Calculated properties

crystal & symmetry & system & functional & remark & result & experiment \\
\hline
TaHS$_2$ & P6$_3$/mmc & temperature: 300, bands: hse06, carriers: holes, doping: 19 & derived from HSE06 and from r2SCAN's bands fitted to HSE06's (with spin-orbit coupling) & - & calculated E$_{gap}$ with SO coupling 2.67 eV & - \\
calcium thiocyanate & Pnnm & - & DFT (r2SCAN) & - & density 1.82 g/cc; E$_{coh}$ 5.16 eV/atom & - \\
thallium(I) fluoride & Cmcm & - & the Wannier-Mott model (on r2SCAN's masses and permittivity) & - & Wannier exciton Bohr radius a$_X$ 6.9 Å; exciton binding energy in the hydrogenic Wannier model 0.257 eV & - \\
CsHg4P3 & P4/mmm & - & DFT (r2SCAN) & - & density 7.98 g/cc; formation energy with respect to competing phases 311 meV/atom; E$_{coh}$ 1.52 eV/atom; density of states at the Fermi energy 0.22 per eV per atom & - \\
BaNaK$_3$Sb$_2$ & R3m & - & hybrid DFT (HSE06) & - & calculated VBM–CBM gap 1.4 eV & - \\
Na5CaSnSb & Pmm2 & - & r2SCAN+rVV10 & - & atomic volume 27 Å3/atom & - \\
Cs2Pd5Se6 & R-3m & - & DFT (r2SCAN) & - & net magnetization 0.0 μB per atom & - \\
Ti2TaB4 & Pmm2 & - & DFT-PBEsol & - & phonon-limited electrical resistivity at room temperature in the lowest-resistivity direction 8.18 micro-ohm cm; resistivity anisotropy ρ$_{max}$/ρ$_{min}$ 1.50; Ziman resistivity ρ$_e$-ph at T = 77 K 0.46 micro-ohm cm; phonon-limited temperature coefficient of resistivity α (300 K) 0.512 % per K; Drude scattering time τ at room temperature 31.1 fs; unscreened plasma energy ħω_p calculated with the PBEsol functional 4.05 eV & - \\
Zr$_4$Li$_6$S$_{11}$ & P-1 & - & DFT (r2SCAN) & - & density 3.20 g/cc; E$_{coh}$ 4.79 eV/atom & - \\
Ti$_2$LiN$_3$ & C2/m & - & DFT (r2SCAN) & - & net magnetization 0.0 μB per atom & - \\
Hg$_2$Pt$_2$La & I4/mmm & - & DFT (r2SCAN) & - & ΔH$_f$ -0.7 eV/atom & - \\
Lu$_3$LiO$_4$ & Pm-3m & - & r2SCAN, from the Fermi surface & - & average plasma frequency ω$_p$ 6.07 eV & - \\
TlSbSe$_2$ & R-3m & - & r2SCAN+rVV10 & - & ΔH$_f$ -0.4 eV/atom & - \\
YNi2Bi2 & P-3m1 & - & DFT (r2SCAN) & - & ΔH$_f$ -0.2 eV/atom & - \\
AgNb$_4$Hf$_2$ & I4/mmm & - & DFT-PBEsol & - & logarithmically averaged phonon energy ħω_log 13.2 meV; London penetration depth λ$_L$ in the clean limit 55 nm; coherence length ξ of the defect-free superconductor 37 nm; superconducting gap anisotropy on the Fermi surface 48 %; λ⟨ω²⟩ 248 meV² & - \\
Sc$_7$Na$_3$S$_{12}$ & C2/m & - & DFT (r2SCAN) & - & r2SCAN high-frequency relative permittivity 6.15 & - \\
barium hydride & P4/nmm & - & hybrid DFT (HSE06) & - & calculated VBM–CBM gap 3.5 eV & - \\
AlTlSe$_2$ & I4/mcm & - & DFT (r2SCAN) & - & r2SCAN high-frequency relative permittivity 7.62 & - \\
CdHgRh & Pmmm & - & DFT-PBEsol & - & electron-phonon resistivity at 300 K 5 micro-ohm cm & - \\
Bi$_2$In$_2$Tl & P-3m1 & - & r2SCAN+rVV10 & - & atomic volume 33 Å3/atom & - \\
Rb2PdC2 & P-3m1 & - & DFT (r2SCAN) & with a line 84% as strong at 100 cm⁻¹ & frequency ω of the phonon with the highest infrared intensity 307 cm-1 & - \\
Ga$_2$InLuO$_6$ & Pna2$_1$ & - & DFT (r2SCAN) & - & CBM effective mass 0.31 mₑ & - \\
thallium tetrachloroaurate & I4$_1$/a & - & r2SCAN+rVV10 & - & atomic volume 28 Å3/atom & TlAuCl4 (C2/c): volume 28.26 Å³/atom (diffraction) \\
tin monosulfide & Pnma & - & vdW-DF-cx & - & density 5.33 g/cc; formation energy with respect to competing phases -111 meV/atom & density 5.08 g/cm³ (orthorhombic) \\